Simulation summary

At the rev-vdW-DF2 level, TaB (tantalum monoboride) [#63] (+4.5% shear strain between [100] and [010]) (remark: without LO-TO splitting) shows an ω_max(Γ) of 589 cm-1.

According to r²SCAN, Ag4NiAu [P4/mmm] (remark: without LO-TO splitting) has an ω_max(Γ) of 212 cm-1.

According to PET-OMat-S (machine-learned potential), YPd2P2 [#123] (remark: without LO-TO splitting) has an ω_max(Γ) of 437 cm-1.

At the MEAM (force field) level, Pd4Ni [#139] (-1% uniaxial strain along [110]) (remark: without LO-TO splitting) shows an ω_max(Γ) of 226 cm-1.

According to PET-OMat-S (machine-learned potential), TaMoVCrC2 [#99] (+2% uniaxial strain along [110], other dimensions held) (remark: without LO-TO splitting) has an ω_max(Γ) of 652 cm-1.

According to HSE06, cubic spinel cadmium indate (remark: without LO-TO splitting) has an ω_max(Γ) of 611 cm-1.

According to PET-OMAD-S (machine-learned potential), NbPt2 [#191] (at 12 GPa) (remark: without LO-TO splitting) has an ω_max(Γ) of 215 cm-1.

At the PBEsol level, RbCd4P2As [R-3m] (+1% biaxial strain in the (0001) plane) (remark: without LO-TO splitting) shows an ω_max(Γ) of 272 cm-1.

At the HSEsol level, FeGaSi [F-43m] (remark: doubtful: a missing or small moment may come from starting with too little spin, or none; without LO-TO splitting) shows an ω_max(Γ) of 302 cm-1.

According to PET-OMAD-S+D3(BJ) (machine-learned potential), KNaCu2Se2 [P-3m1] (-3% biaxial strain in the (0001) plane, other dimensions held) (remark: without LO-TO splitting) has an ω_max(Γ) of 278 cm-1.

At the r²SCAN level, Sr2InBiO6 [#12] (remark: without LO-TO splitting) shows an ω_max(Γ) of 671 cm-1.

According to r²SCAN, TaAu2 [#191] (remark: without LO-TO splitting) has an ω_max(Γ) of 175 cm-1.

According to SevenNet-0 (machine-learned potential), Zr2Zn3Si [#25] (on the lattice of Zr2Zn3Ga) (remark: without LO-TO splitting) has an ω_max(Γ) of 337 cm-1.

According to r²SCAN, Cd5S3Se2 [I-4m2] (remark: without LO-TO splitting) has an ω_max(Γ) of 281 cm-1.

According to r²SCAN, KTaAs2 [#122] (+1.6% biaxial strain in the (001) plane) (remark: without LO-TO splitting) has an ω_max(Γ) of 298 cm-1.

According to r²SCAN, ThCdNAs [#166] (+1.5% uniaxial strain along [11-20], other dimensions held) (remark: without LO-TO splitting) has an ω_max(Γ) of 542 cm-1.

At the PBEsol level, ordered Cd0.2Mg0.8S0.8Se0.2 [#119] (remark: without LO-TO splitting) shows an ω_max(Γ) of 391 cm-1.

According to r²SCAN, ordered Hg0.25Zn0.75Se [#156] (remark: without LO-TO splitting) has an ω_max(Γ) of 233 cm-1.

According to r²SCAN, TiPt3 [I4/mmm] (remark: without LO-TO splitting) has an ω_max(Γ) of 185 cm-1.

According to HSE06, Cu3P (copper(I) phosphide) [#182] (remark: without LO-TO splitting) has an ω_max(Γ) of 355 cm-1.

According to BEEF-vdW, CuTlO2 [R-3m] (remark: without LO-TO splitting) has an ω_max(Γ) of 568 cm-1.

According to PET-MAD-S 1.6 (machine-learned potential), CuAl2-type Ta2Ni (-3% biaxial strain in the (001) plane) (remark: without LO-TO splitting) has an ω_max(Γ) of 305 cm-1.

According to r²SCAN, Fe2O3 (ferric oxide) [#167] (remark: doubtful: the run may have ended in a false, metastable or unconverged electronic or spin state; without LO-TO splitting) has an ω_max(Γ) of 678 cm-1. Measurements on Fe2O3 (R-3c) find a highest zone-centre phonon of 610 cm⁻¹ (corundum-type alpha, powder, Raman spectroscopy).

At the PBEsol level, Ca2Pt3Au [#166] (remark: without LO-TO splitting) shows an ω_max(Γ) of 221 cm-1.